Computed values

In experiments on undoped CuAlS2 (chalcopyrite, I-42d), the band gap is 3.5 eV. HSE06 predicts that a Pb<sub>Al</sub> center in chalcopyrite copper aluminum disulfide (1 in 8) has a theoretical maximum bandgap in the neighbourhood of the Fermi energy of 1.952 eV and a theoretical HOMO-LUMO energy gap ΔE<sub>HL</sub> of 0.000 eV.

HSE06+D3(BJ) predicts that a P<sub>S</sub> center (next to 3 Hf) in HfS<sub>2</sub>Se<sub>4</sub>Sn<sub>2</sub> [P3m1] (1 in 8) (remark: doubtful: a missing or small moment may come from starting with too little spin, or none) has a theoretical maximum bandgap in the neighbourhood of the Fermi energy of 1.036 eV, a total spin moment per cell of 0.000 μ_B and a maximum local spin moment of 0.000 μ_B.

When As2Se3 (amorphous) is measured, the optical gap is 1.76 eV (Tauc plot). rVV10 gives arsenic triselenide [C2/m] a theoretical maximum bandgap in the neighbourhood of the Fermi energy of 0.458 eV and a theoretical HOMO-LUMO energy gap ΔE<sub>HL</sub> of 0.458 eV.

Measurements on Al2O3 (corundum, R-3c) find a band gap of 9.1 eV (300 K, normal-incidence specular reflectance). AM05 gives alumina [P2<sub>1</sub>/c] a theoretical maximum bandgap in the neighbourhood of the Fermi energy of 4.396 eV and a theoretical HOMO-LUMO energy gap ΔE<sub>HL</sub> of 4.396 eV.

HSE06 predicts that a Cd<sub>V</sub> center in NbO<sub>5</sub>V [Pnma] (1 in 4) (remark: doubtful) has a theoretical maximum bandgap in the neighbourhood of the Fermi energy of 1.632 eV.

r²SCAN+D3(BJ)-ATM gives a neutral In vacancy (site 4 of 4) in In4Ga2AlP7 [R3m] (42-atom cell) (remark: doubtful: the moment doesn't fit the electron count, so bands are partly filled on this k-mesh) a theoretical maximum bandgap in the neighbourhood of the Fermi energy of 0.364 eV and a theoretical HOMO-LUMO energy gap ΔE<sub>HL</sub> of 0.000 eV.

Experiment gives undoped AgPS4Zn (Pna21) an optical gap of 2.76 eV (at an unstated temperature). r²SCAN gives a Si<sub>P</sub> center in AgPS<sub>4</sub>Zn [I-4] (1 in 5) a theoretical maximum bandgap in the neighbourhood of the Fermi energy of 2.882 eV and a theoretical HOMO-LUMO energy gap ΔE<sub>HL</sub> of 0.000 eV.

PBEsol gives a neutral V<sub>Cs</sub> center (site 2 of 2) in CCs [P31m] (36-atom cell) a theoretical maximum bandgap in the neighbourhood of the Fermi energy of 2.860 eV and a theoretical HOMO-LUMO energy gap ΔE<sub>HL</sub> of 0.000 eV.

r²SCAN predicts that As substituting for Te (site 3 of 4) in MgCd3Te4 [Cm] (1 in 24) has a theoretical maximum bandgap in the neighbourhood of the Fermi energy of 1.485 eV and a theoretical HOMO-LUMO energy gap ΔE<sub>HL</sub> of 0.000 eV.

HSE06 gives a neutral V<sub>Zr</sub> center in a sheet of S<sub>4</sub>SnZr (36-atom cell) a theoretical maximum bandgap in the neighbourhood of the Fermi energy of 2.131 eV and a theoretical HOMO-LUMO energy gap ΔE<sub>HL</sub> of 2.131 eV.

PBEsol predicts that a neutral Br vacancy (site 2 of 2) in CsNaPb2Br6 [R3] (30-atom cell) has a theoretical maximum bandgap in the neighbourhood of the Fermi energy of 1.734 eV and a theoretical HOMO-LUMO energy gap ΔE<sub>HL</sub> of 0.289 eV.

HSE06 gives Al<sub>2</sub>Fe<sub>3</sub>W<sub>2</sub> [R3m] a theoretical maximum bandgap in the neighbourhood of the Fermi energy of 0.492 eV and a theoretical HOMO-LUMO energy gap ΔE<sub>HL</sub> of 0.492 eV.

GW (G₀W₀@r²SCAN) predicts that a neutral Cd<sub>i</sub> center in CdMg<sub>2</sub>O<sub>6</sub>Zn<sub>3</sub> [Pm] (24-atom cell) (remark: doubtful) has a theoretical maximum bandgap in the neighbourhood of the Fermi energy of 1.292 eV.

When GaP0.75As0.25 (alloy, F-43m) is measured, the band gap is 2.12 eV (300 K, indirect, single-crystal epitaxial film, optical measurement). PBEsol predicts that a neutral O interstitial in Ga4P3As [Cc] (32-atom cell) has a theoretical maximum bandgap in the neighbourhood of the Fermi energy of 1.058 eV and a theoretical HOMO-LUMO energy gap ΔE<sub>HL</sub> of 1.058 eV.

DD-RSH-CAM predicts that Mn substituting for In in GdInO3 [P63cm] (1 in 6) has a theoretical maximum bandgap in the neighbourhood of the Fermi energy of 4.331 eV, a theoretical HOMO-LUMO energy gap ΔE<sub>HL</sub> of 4.331 eV, a total spin moment per cell of 46 μ_B and a maximum local spin moment of 6.989 μ_B.

HISS gives VOF2 [P1] a theoretical maximum bandgap in the neighbourhood of the Fermi energy of 2.373 eV, a theoretical HOMO-LUMO energy gap ΔE<sub>HL</sub> of 2.373 eV and a maximum local spin moment of 1.562 μ_B.

HSE06 gives a neutral V<sub>Ca</sub> center (site 2 of 2) in calcium metagermanate [C2/c] (40-atom cell) a theoretical maximum bandgap in the neighbourhood of the Fermi energy of 3.196 eV, a theoretical HOMO-LUMO energy gap ΔE<sub>HL</sub> of 1.744 eV, a total spin moment per cell of 2 μ_B and a maximum local spin moment of 0.780 μ_B.

HSE06 predicts that a Hf<sub>Sc</sub> center (site 2 of 3) in AlN<sub>7</sub>Sc<sub>6</sub> [Immm] (8.33% Hf) has a theoretical maximum bandgap in the neighbourhood of the Fermi energy of 1.022 eV and a theoretical HOMO-LUMO energy gap ΔE<sub>HL</sub> of 0.000 eV.

BEEF-vdW gives a neutral V<sub>S</sub> center (site 3 of 7) in S<sub>7</sub>SeSn<sub>3</sub>Zr [Pm] (36-atom cell) a theoretical maximum bandgap in the neighbourhood of the Fermi energy of 0.671 eV and a theoretical HOMO-LUMO energy gap ΔE<sub>HL</sub> of 0.671 eV.

In experiments on AgAlGeSe4 (phase not stated), the band gap is 2.02 eV. HSE06 gives AgAlGeSe4 [I-4] a theoretical maximum bandgap in the neighbourhood of the Fermi energy of 2.404 eV and a theoretical HOMO-LUMO energy gap ΔE<sub>HL</sub> of 2.404 eV.

HSE06 predicts that a B<sub>Si</sub> center in thortveitite-type indium disilicate (1 in 8) has a theoretical maximum bandgap in the neighbourhood of the Fermi energy of 2.435 eV, a theoretical HOMO-LUMO energy gap ΔE<sub>HL</sub> of 2.435 eV, a total spin moment per cell of 1 μ_B and a maximum local spin moment of 0.652 μ_B.

r²SCANh+SOC predicts that a Hf<sub>Ti</sub> center (site 5 of 5) in Ge<sub>3</sub>Pt<sub>5</sub>Si<sub>2</sub>Ti<sub>5</sub> [R3m] (6.67% Hf) has a theoretical maximum bandgap in the neighbourhood of the Fermi energy of 1.543 eV and a theoretical HOMO-LUMO energy gap ΔE<sub>HL</sub> of 1.543 eV.

r²SCAN+rVV10 predicts that a Pb<sub>Ag</sub> center in AgCaClSe [R-3m] (1 in 8) has a theoretical maximum bandgap in the neighbourhood of the Fermi energy of 1.927 eV and a theoretical HOMO-LUMO energy gap ΔE<sub>HL</sub> of 0.000 eV.

HSE06 predicts that MgZrTa2O8 [P2] has a theoretical maximum bandgap in the neighbourhood of the Fermi energy of 5.519 eV and a theoretical HOMO-LUMO energy gap ΔE<sub>HL</sub> of 5.519 eV.

HSE06 predicts that a S<sub>Se</sub> center in CsCuSe<sub>2</sub>Zn [Cmme] (12.5% S) has a theoretical maximum bandgap in the neighbourhood of the Fermi energy of 3.064 eV and a theoretical HOMO-LUMO energy gap ΔE<sub>HL</sub> of 3.064 eV.

HSE06 predicts that Nb substituting for Se in NiSeO4 [Cmcm] (1 in 6) has a theoretical maximum bandgap in the neighbourhood of the Fermi energy of 2.649 eV, a theoretical HOMO-LUMO energy gap ΔE<sub>HL</sub> of 0.687 eV, a total spin moment per cell of 11 μ_B and a maximum local spin moment of 1.742 μ_B.

LAK gives a Ge<sub>Ga</sub> center in Al<sub>2</sub>As<sub>4</sub>BGa [Pmm2] (1 in 4) a theoretical maximum bandgap in the neighbourhood of the Fermi energy of 0.734 eV and a theoretical HOMO-LUMO energy gap ΔE<sub>HL</sub> of 0.000 eV.

PBEsol+D3 predicts that a neutral Li interstitial in BaSrGa4O8 [P-31m] (42-atom cell) has a theoretical maximum bandgap in the neighbourhood of the Fermi energy of 2.712 eV and a theoretical HOMO-LUMO energy gap ΔE<sub>HL</sub> of 0.000 eV.

vdW-DF-cx gives a neutral Zn<sub>Hg</sub> center (site 1 of 2) in CdHgTe<sub>3</sub>Zn [P3m1] (36-atom cell) a theoretical maximum bandgap in the neighbourhood of the Fermi energy of 0.270 eV and a theoretical HOMO-LUMO energy gap ΔE<sub>HL</sub> of 0.270 eV.

evGW0@r²SCAN gives Br substituting for Cl (site 2 of 3) in Cs5Nb2S4Cl9 [Immm] (1 in 18) a theoretical maximum bandgap in the neighbourhood of the Fermi energy of 3.911 eV and a theoretical HOMO-LUMO energy gap ΔE<sub>HL</sub> of 3.911 eV.

HSE06 predicts that CdGaAsS [R3m] has a theoretical maximum bandgap in the neighbourhood of the Fermi energy of 1.347 eV and a theoretical HOMO-LUMO energy gap ΔE<sub>HL</sub> of 1.347 eV.

LDA gives Bi<sub>3</sub>Cl<sub>2</sub>Sb<sub>9</sub>Se<sub>10</sub>Te<sub>6</sub> [P1] (close pair) a theoretical maximum bandgap in the neighbourhood of the Fermi energy of 0.292 eV and a theoretical HOMO-LUMO energy gap ΔE<sub>HL</sub> of 0.000 eV.